First-principles data

Formula  Space group  Case  Functional  Remark  Result  observed
tetragonal NbSi4C5  I-4m2  -  HISS  -  DOS near EF (about ±0.4 eV) 0.221 states/eV per atom  -
θ-Al2Cu  I4/mcm  Ni substituting for Al, 25% Ni  MN15-L  -  DOS near EF (about ±0.4 eV) 0.394 states/eV per atom  -
trigonal Zr2CN  P3m1  neutral vacant Zr site (site 3 of 6), 36-atom simulation cell  DFT (r2SCAN)  -  DOS near EF (about ±0.4 eV) 0.214 states/eV per atom  -
cubic InCu4Tb  F-43m  Pd incorporated on the Cu sublattice, 1 out of 16  hybrid DFT (HSE06)  -  DOS near EF (about ±0.4 eV) 0.292 states/eV per atom; spin polarization P close to the Fermi level -9.79 %; total spin magnetic moment of the cell 24.6 μ_B; max. atomic spin moment ms 6.066 μ_B  -
triclinic Zn3Ag9Sr  P-1  neutral vacant Ag site (12-fold site), 26-atom simulation cell  hybrid DFT (HSE06)  -  DOS near EF (about ±0.4 eV) 0.300 states/eV per atom  -
tetragonal Mn2BaPAs  I4mm  Ga incorporated on the Mn sublattice, 1 out of 10  DFT (r2SCAN)  doubtful: the cells may be in different spin or electronic states, so their differences needn't come from the stated change  DOS near EF (about ±0.4 eV) 0.508 states/eV per atom  -
Cu3AgO4  Pmmm  -  DFT (PBEsol)  -  DOS near EF (about ±0.4 eV) 0.535 states/eV per atom; modulus of rigidity (Hill average) 18.88 GPa; VRH-averaged elastic modulus E 54.29 GPa; Poisson's ratio (Voigt–Reuss–Hill average) 0.438; aggregate compressional wave velocity VP 5.114 km/s; vt (polycrystal) 1.698 km/s  -
Ti5Se4  I4/m  -  DFT (PBEsol)  -  DOS near EF (about ±0.4 eV) 0.740 states/eV per atom  -
trigonal W3V2C2N3  P3m1  S incorporated on the N sublattice (next to 6 W), 1 out of 12  hybrid DFT (HSE06)  -  DOS near EF (about ±0.4 eV) 0.207 states/eV per atom  -
tetragonal Ga2Fe2YC  P4/mmm  Zr incorporated on the Y sublattice, 1 out of 4  OFR2  -  DOS near EF (about ±0.4 eV) 0.626 states/eV per atom  -
hexagonal GaAlZr6P  P-6  -  HISS  -  DOS near EF (about ±0.4 eV) 0.516 states/eV per atom; mixing energy relative to Zr6Al2P and Zr6Ga2P in the P-62m structure 1.780 meV/atom  -
cubic SnV6Ge  Pm-3  -  rMGGAC  -  DOS near EF (about ±0.4 eV) 1.242 states/eV per atom  -
tetragonal Ir5ZrP  P4/mmm  Hf incorporated on the Zr sublattice, 1 out of 4  r2SCAN+SOC  -  DOS near EF (about ±0.4 eV) 0.551 states/eV per atom  -
triclinic AlCu5Pt4  P-1  Li incorporated on the Cu sublattice (next to 2 Al, 6 Cu and 4 Pt), 1 out of 15  HISS  -  DOS near EF (about ±0.4 eV) 0.204 states/eV per atom  -
triclinic Zn7Pt4Ca3  P-1  Cd incorporated on the Zn sublattice (next to 3 Pt and 5 Zn), 1 out of 14  DFT (r2SCAN)  -  DOS near EF (about ±0.4 eV) 0.360 states/eV per atom  -
beta-bismuth ferrite  -  -  DFT (PBEsol)  not the ground state  DOS near EF (about ±0.4 eV) 0.624 states/eV per atom; spin polarization P close to the Fermi level -56.03 %; max. atomic spin moment ms 2.850 μ_B  BiFeO3 (R3c): ordered moment = 3.9 μB (for Fe, give or take 0.2, including the spin that spreads onto neighbouring oxygen, at 5 K, by inelastic neutron scattering, on a single crystal)
orthorhombic Ga2Au2Sr  Cmme  Hg incorporated on the Ga sublattice (5-fold site), 1 out of 12  r2SCAN+D3(BJ)-ATM  -  DOS near EF (about ±0.4 eV) 0.406 states/eV per atom  -
rhombohedral CoV3Mo2  R-3m  -  SG4  -  DOS near EF (about ±0.4 eV) 1.308 states/eV per atom  -
monoclinic Hf6Sc9As2N10  Cm  closely spaced dopants  DFT (PBEsol)  -  DOS near EF (about ±0.4 eV) 0.330 states/eV per atom; energy change ΔE on forming the pair from isolated defects -1.416 eV  -
rhombohedral Al3VZr2  R-3m  -  SCAN+rVV10  -  DOS near EF (about ±0.4 eV) 0.830 states/eV per atom  -
cubic AlCuAgSc  F-43m  neutral Ag-on-Al antisite defect, 32-atom simulation cell  DFT (PBEsol)  -  DOS near EF (about ±0.4 eV) 0.439 states/eV per atom  -
SrNiSi3  I4mm  -  optB88-vdW  -  DOS near EF (about ±0.4 eV) 0.330 states/eV per atom  -
monoclinic Ga2Cu7Ca3  C2/m  Ge incorporated on the Ga sublattice, 1 out of 6  DFT (r2SCAN)  -  DOS near EF (about ±0.4 eV) 0.444 states/eV per atom  -
MnAl  P4/mmm  Pb substituting for Al, 1 in 16  DFT (PBEsol)  -  DOS near EF (about ±0.4 eV) 0.589 states/eV per atom; spin polarization P close to the Fermi level -40.65 %; total spin magnetic moment of the cell 36.59 μ_B; max. atomic spin moment ms 2.336 μ_B  -